Computed values

zircon-type YVO4 by HSE06 -> calculated widest gap near the Fermi level 4.490 eV, calculated gap between filled and empty levels 4.490 eV; vs experimental value: band gap = 3.8 eV (zircon, single crystal, optical absorption and reflectance)
orthorhombic Pd14ZnAs (Amm2), silver substituting for palladium (site 1 of 7), 1 out of 28 by r2SCAN+SOC -> density of states within about 0.4 eV of the Fermi level 0.981 states/eV per atom